First-principles data

We ran MS1 on monoclinic ZrSnGeSiO8 (space group Pm, #6) and found that its hole mass (harmonic mean over directions) is 1.591 m_e.

We ran mBEEF on substitutional Ni on the Au site in tetragonal intermetallic Nb2Ru2Au (space group P4/mbm, #127) (1 in 6) and found that its density of states within about 0.4 eV of the Fermi level is 0.602 states/eV per atom.

When a (10-10)-oriented surface of trigonal SrSiV2O8 (space group P-3, #147) (9.2 Å film) is calculated with BEEF-vdW, the ionization potential is 8.6 eV.

We ran SevenNet-0 (machine-learned potential) on trigonal Zn3S2Se (space group P31m, #157) and found that its volume is 21 Å³/atom.

When substitutional Zn on the Au site (site 2 of 5) in hexagonal intermetallic PtAu15 (space group P-6m2, #187) (2.22% Zn) is calculated with r²SCAN, the density of states within about 0.4 eV of the Fermi level is 0.292 states/eV per atom.

We ran HSE06 on neutral Rh on the Co site in tetragonal strontium rhodium cobalt silicide SrRhCoSi2 (space group I-4m2, #119) (25-atom cell) and found that its density of states within about 0.4 eV of the Fermi level is 0.237 states/eV per atom.

We ran LDA on substitutional Si on the P site (site 1 of 2) in trigonal Al3P2Sb (space group P3m1, #156) (1 in 18) (remark: doubtful: it includes the strain energy of another functional's geometry) and found that its substitution energy is 1.4 eV.

When the (101) surface of MgZr2Ir3 (space group P4/mmm) (12.4 Å film) is calculated with r²SCAN, the work function is 3.6 eV.

When a (10-10)-oriented surface of trigonal palladium nickel telluride Pd2NiTe6 (space group P-31m, #162) (11.9 Å film) is calculated with HSE06, the computed band gap is 0.0 eV.

When orthorhombic titanium iron ruthenium silicide Ti3FeRu5Si3 (space group Imm2, #44) is calculated with SevenNet-l3i5 (machine-learned potential), the transverse speed of sound in a polycrystal is 2.632 km/s and the elastic Debye temperature is 373.5 K.

When tetragonal intermetallic Ta4Rh5In (space group P4/mmm, #123) is calculated with MACE-MPA-0 (machine-learned potential), the bulk modulus is 198 GPa.

We ran PBEsol on a (110) film of Pd8Te (about 12 Å thick, with Ni for the outermost Pd) and found that its density of states within about 0.2 eV of the Fermi level is 1.224 states/eV per atom, its spin polarisation near the Fermi level is -30.01 % and its largest spin moment on one atom is 0.469 μB.

When neutral Sb on the Cu site in monoclinic nickel copper tin antimonide Ni8CuSn2Sb (space group Cm, #8) (48-atom cell, from the pure elements) is calculated with PBEsol, the formation energy is 1.3 eV.

We ran r²SCAN on a neutral Ni vacancy in TaRh2Ni (space group I4/mmm) (32-atom cell, from the pure elements) and found that its formation energy is 1.4 eV.

When trigonal thallium manganese aluminum fluoride TlMnAlF6 (space group P312, #149) is calculated with HSE06, the computed widest gap near the Fermi level is 5.451 eV, the computed gap between filled and empty levels is 5.451 eV and the largest spin moment on one atom is 4.465 μB.

When trigonal barium cobalt fluoride BaCo2F6 (space group P-31m, #162) is calculated with PBEsol+SOC, the largest spin moment on one atom is 2.675 μB and the largest orbital moment on one atom, in size is 0.159 μB.

We ran r2SCAN+D3(BJ) on HfS2 (space group R-3m) and found that its hole mass (harmonic mean over directions) is 0.809 m_e.

We ran r2SCAN+rVV10 on substitutional Ta on the Ti site in cubic intermetallic ZrTiMoCu (space group F-43m, #216) (1 in 8) and found that its density of states within about 0.4 eV of the Fermi level is 0.743 states/eV per atom.

When a (101)-oriented surface of tetragonal intermetallic Fe3Co2 (space group P4/mmm, #123) (11.0 Å film) is calculated with PBEsol, the work function is 4.3 eV.

When substitutional Si on the Sb site (site 1 of 2) in tetragonal cesium rubidium cadmium antimonide CsRbCd2Sb2 (space group P4mm, #99) (1 in 8) is calculated with vdW-DF2, the density of states within about 0.4 eV of the Fermi level is 0.279 states/eV per atom.

When substitutional Mo on the Ge site in chalcopyrite magnesium germanium phosphide (1 in 10) is calculated with PBEsol, the substitution energy is 1.3 eV.

We ran PBEsol on a (11-20)-oriented surface of trigonal intermetallic Fe2Co3Pd3 (space group P3m1, #156) (6.6 Å film) and found that its mean distance to the nearest neighbour is 2.414 Å, its distance between the film's outermost nuclei is 5.539 Å and its shortest distance between two atoms is 2.311 Å.

We ran r2SCAN+D3(BJ)+SOC on neutral S on the C site (next to 6 Zr) in trigonal HfZrCS (space group P-3m1, #164) (32-atom cell) and found that its density of states within about 0.4 eV of the Fermi level is 0.259 states/eV per atom.

We ran r²SCAN on orthorhombic potassium silver antimonide K2AgSb (space group Cmcm, #63) and found that its lattice constant a is 10.47 Å, its lattice constant b is 8.359 Å and its lattice constant c is 6.270 Å.

When a neutral vacancy on the In sublattice in cubic intermetallic MnCo4In (space group F-43m, #216) (24-atom cell) is calculated with PBEsol, the density of states within about 0.4 eV of the Fermi level is 1.149 states/eV per atom, the spin polarisation near the Fermi level is -52.21 % and the largest spin moment on one atom is 3.410 μB.

When a (11-20) slab of SrAlSiH (about 8 Å thick, with F for the outermost H) is calculated with rev-vdW-DF2, the electron affinity is 3.5 eV.

We ran DD-PBE0 on substitutional Br on the S site (site 1 of 3) in monoclinic lithium barium gallium sulfide LiBa2GaS4 (space group P2_1/m, #11) (1 in 16) (remark: doubtful) and found that its computed widest gap near the Fermi level is 1.641 eV. Experimentally, undoped LiBa2GaS4 (P21/m) has a band gap of 3.54 eV (diffuse reflectance).

We ran WC on the (001) surface of Zn2WO4 (space group C2/c) (6.5 Å film) (remark: doubtful: the cells may differ in a second way, such as a distortion that only some of them made, so their differences needn't come from the stated change) and found that its ionization potential is 4.8 eV.

When a neutral vacancy on the Al sublattice in tetragonal intermetallic ZnAl (space group P4/nmm, #129) (32-atom cell) is calculated with r2SCAN+rVV10 (remark: doubtful), the density of states within about 0.4 eV of the Fermi level is 0.333 states/eV per atom.

When the (001) surface of CaIrIn4 (space group Pmma) (7.4 Å film) is calculated with r2SCAN+SOC, the work function is 3.5 eV.

When monoclinic cadmium gallium tin oxide CdGa2SnO6 (space group C2/c, #15) is calculated with HSE06, the computed smallest direct gap is 3.558 eV.

When monoclinic AcCN2F (space group P2_1/m, #11) is calculated with PBEsol, the electron effective mass is 0.90 m_e.